[MACE-MPA-0 (machine-learned potential)] ordered K2Se0.5Te0.5 in R-3m: B_0 = 12 GPa
[GGA-PBEsol] L12 FePd3 in Pm-3m, (111) face, t_film = 8.8 Å: surface energy = 1.74 J/m²
[PBE+U] MgTiO3 in C2/m, (100) surface, 19.0 Å film: IP = 7.32 eV
[PET-MAD-S 1.6 (machine-learned potential)] HfZr2TiSi4 in Pm, substitutional W impurity at the Zr site (site 1 of 2), 1 out of 8: substitution energy = 2.06 eV
[GGA-PBE] wurtzite SiGe in P63mc: calculated largest gap near E_F = 0.456 eV, calculated occupied-unoccupied gap = 0.456 eV [experiment: Si0.5Ge0.5 (alloy, amorphous): optical gap 1.43 eV (film, hydrogenated a-Si,Ge:H, about 50 at.% Ge, magnetron sputtered, Tauc plot)]
[GGA-PBE] Ti2PBr in P-6m2, (11-20) face, t_film = 8.4 Å: WF = 4.03 eV
[GGA-PBEsol] K4HgP2 in R-3m: largest normal-mode wavenumber at the simulation cell's Brillouin-zone center = 328.5 cm-1
[GGA-PBE] GaP, neutral P vacancy, supercell of 32 atoms: calculated largest gap near E_F = 0.951 eV, calculated occupied-unoccupied gap = 0.000 eV [experiment: GaP (F-43m): band gap 2.2 eV (p-type)]
[GGA-PBE] MgCd3SnSiO8 in R3m (remark: doubtful: it includes the strain energy of another functional's geometry): ΔH_f = -1.67 eV/atom
[DFT-LDA] schiavinatoite (BNbO4), (110) face, t_film = 8.7 Å: average nearest-neighbor distance ⟨d_NN⟩ = 1.555 Å, distance between the top and bottom atomic planes of the slab = 8.291 Å, minimum distance between any two atoms = 1.445 Å
[r²SCAN+D3(BJ)] ordered Al0.5In0.5Se in P1: crystal density = 4.719 g/cm^3, average nearest-neighbor distance ⟨d_NN⟩ = 2.485 Å, average distance between In and its 4 nearest neighbours = 2.706 Å, average distance between Al and its 4 nearest neighbours = 2.496 Å
[DFT-LDA] 3R-MoSe2, ultrathin sheet, 1 ML (remark: doubtful): electron effective mass = 0.56 m0
[GGA-PBE] LuSc2N3 in Immm, (010) face, t_film = 4.6 Å: surface energy = 1.11 J/m²
[PET-OMat-S (machine-learned potential)] In4GaSbAs4 in Imm2: longitudinal sound speed in the polycrystalline material = 3.918 km/s, polycrystalline transverse sound velocity = 2.204 km/s, Θ_D (elastic) = 235.8 K
[GGA-PBEsol] Mn2PtNi in Cmmm: atomic volume = 13.3 Å3/atom
[PBE+D3(BJ)] Si2CGe in P3m1, (11-20) face, t_film = 8.7 Å (remark: doubtful: it includes the strain energy of another functional's geometry): surface energy = 0.52 J/m²
[revPBE] W2MoS6, neutral S vacancy (next to 2 Mo and 1 W) in a sheet, relative to the pure elements, supercell of 27 atoms (remark: doubtful: it includes the strain energy of another functional's geometry): formation energy = 2.53 eV
[MEAM (force field)] MnFeCo2 in Imm2, (010) surface, 6.0 Å film: surface energy = 2.05 J/m²
[GGA-PBE] RuCo5Al6 in P4/mmm, neutral interstitial O, supercell of 24 atoms: density of states within about 0.4 eV of the Fermi energy = 0.456 states/eV per atom
[HSE06@PBE] BaHCl, (100) thin film, ~9 Å thick, outermost Ba replaced by Sr: IP = 6.34 eV
[GGA-PBEsol] NaCl: calculated largest gap near E_F = 4.991 eV, calculated occupied-unoccupied gap = 4.991 eV [experiment: band gap 9.0 eV]
[PBE+D3] Sb2SeTe2 in R3m, ultrathin sheet, 3-layer slab: calculated min. direct gap = 0.155 eV [experiment: bulk Sb2SeTe2 (alloy, R-3m): band gap 0.38 eV (4.2 K, infrared transmission)]
[r²SCAN] zinc-blende GeC in F-43m: calculated band gap = 1.90 eV
[GGA-PBEsol] ordered Ga0.5Al0.5P in R3m, (11-20) face, t_film = 3.9 Å: IP = 5.81 eV